When cubic TlBi(110) in F-43m (t_film = 4.8 Å) is calculated with rVV10, the electron affinity (EA) is 4.07 eV.

We ran HSE06@PBE on rhombohedral SnGeSTe(11-20) in R3m (t_film = 6.2 Å) and found that its electron affinity (EA) is 3.95 eV.

When orthorhombic TaNbO5(100) in Pmn2_1 (t_film = 7.7 Å) is calculated with DFT-PBEsol, the electron affinity (EA) is 4.06 eV.

We ran rVV10 on a 2D slab of rhombohedral GeSb2S2Te2 in R3m (1-layer) (remark: doubtful) and found that its electron affinity (EA) is 6.03 eV.

When a 2D slab of monoclinic HfTiS2Se2 in Cm (1-layer) is calculated with PBE+D3(BJ), the electron affinity (EA) is 5.45 eV.

We ran DFT-PBEsol on niobium replacing tantalum (Nb(Ta)) in a sheet of tantalum iridium telluride (TaIrTe4) (16.7% Nb doping) (remark: doubtful: the k-points may have missed a band edge, or a crossing of bands) and found that its electron affinity (EA) is 4.33 eV.

When rhombohedral GaAl4P3Sb2(11-20) in R3m (t_film = 4.1 Å) is calculated with DFT-PBEsol, the electron affinity (EA) is 3.85 eV.

We ran DFT-PBEsol on the (11-20) surface of NaBiTe2 in R3m (7.9 Å film) and found that its electron affinity (EA) is 3.99 eV.

Measurements on PbS (Fm-3m) find an electron affinity of 4.6 eV (300 K). We ran DFT-PBEsol on B1 lead sulphide(110) (t_film = 16.7 Å) and found that its electron affinity (EA) is 3.75 eV.

When orthorhombic Ga2BAs3(100) in Imm2 (t_film = 3.8 Å) is calculated with revPBE+D3(BJ), the electron affinity (EA) is 3.53 eV.

As measured, WS2 (R3m) has an electron affinity of 3.62 eV (film, 1 layer, inverse photoemission with UPS). When a 2D slab of hexagonal tungsten disulphide (WS2) in P6_3/mmc (2L) is calculated with rev-vdW-DF2, the electron affinity (EA) is 4.10 eV.

When a 2D slab of boron nitride (BN) is calculated with rSCAN, the electron affinity (EA) is 0.87 eV.

We ran DFT (LDA) on the (11-20) surface of CuPt-ordered InGaSb2 in R3m (11.4 Å film) and found that its electron affinity (EA) is 4.20 eV.

We ran DFT-PBE on the (11-20) surface of Ga5As2Sb3 in R3m (8.5 Å film) and found that its electron affinity (EA) is 3.96 eV.

We ran r2SCAN+rVV10 on a 2D slab of monoclinic ordered MoS0.5Se1.5 in C2/m (2L) and found that its electron affinity (EA) is 3.95 eV.

When rhombohedral GaInAsSb(11-20) in R3m (t_film = 8.6 Å) is calculated with DFT-PBEsol, the electron affinity (EA) is 3.92 eV.

When a 2D slab of Bi2Te2Se is calculated with rSCAN, the electron affinity (EA) is 4.63 eV.

When zinc blende tin carbide(110) (hydrogen-terminated film, 7.1 Å thick) is calculated with DFT-PBE, the electron affinity (EA) is 2.26 eV.

When a 2D slab of tetragonal antimony oxybromide (SbOBr) in P4/nmm (1-layer) is calculated with DFT-HSE06, the electron affinity (EA) is 4.79 eV.

When a 2D slab of monoclinic ordered GeS0.5Se0.5 in P2_1/m (2L) is calculated with optB86b-vdW, the electron affinity (EA) is 3.67 eV.

We ran rSCAN on a (0001) film of Rh2S3 (about 8 Å thick) and found that its electron affinity (EA) is 5.02 eV.

When a sheet of BAs in P63/mmc (2 layers) is calculated with DFT (LDA), the electron affinity (EA) is 5.01 eV.

We ran HSE06@PBE on the (11-20) surface of trigonal lanthanum yttrium oxide (LaYO3) in P3m1 (t_film = 7.6 Å) and found that its electron affinity (EA) is 1.10 eV.

We ran HSE06@PBE on rhombohedral ordered Ga0.5Al0.5P(11-20) in R3m (t_film = 7.8 Å) and found that its electron affinity (EA) is 3.96 eV.